At the PBEsol+SOC level, alpha-VIr (remark: doubtful: the average over energy may be far from the value at the Fermi level itself, and can even change the other way) shows a density of states within about 0.2 eV of the Fermi level of 0.682 states/eV per atom.
At the LAK level, WN (Pm-3m, cubic) (-2% (001) biaxial strain) shows a volume of 11 Å³ per atom. Experiment gives unstrained WN (P-6m2) a volume of 10.23 Å³/atom (diffraction).